Computed values

With AFQMC on cohesion (against r²SCAN), we obtain for cubic I₂Ra (space group Fm-3m, #225) a ΔE_coh (AFQMC − DFT) of 0.09 eV/atom.
Calculations on monoclinic IrS₄Zr (space group P2/m, #10) with r²SCAN+rVV10 yield a formation energy per atom of -0.99 eV/atom.
With r²SCAN+rVV10, we obtain for rhombohedral Te₄W₃ (space group R-3, #148) (NSP calculation) a crystallographic density Dx of 9.80 g/cc, a cohesive energy of the solid of 5.08 eV/atom and a density of states at the Fermi level of 0.328 per eV per atom.
Calculations on a (10-1) slab of monoclinic O₂Te (space group P2₁/c, #14) with r²SCAN+D4 yield an ionisation energy of 6.07 eV.
With HSE06 hybrid DFT, we obtain for rhombohedral Ag₂IO₆Tl (space group R-3, #148) a theoretical bandgap of 0.30 eV.
Calculations on PtN2 (space group Pa-3) with GW (G0W0 from HSE06) yield a theoretical bandgap of 2.50 eV.
With r²SCAN+U, we obtain for triclinic AgLaO₄Ru (space group P1, #1) a crystallographic density Dx of 7.10 g/cc, an energy relative to the most stable decomposition products of 39 meV atom⁻¹ and a density of states at the Fermi level of 0.05 per eV per atom.
With r²SCAN+U, we obtain for trigonal O₆V₂Zn (space group P-3, #147) a theoretical bandgap of 2.61 eV. Experimentally, O6V2Zn (C2/m) has a band gap of 2.09 eV (powder, diffuse reflectance).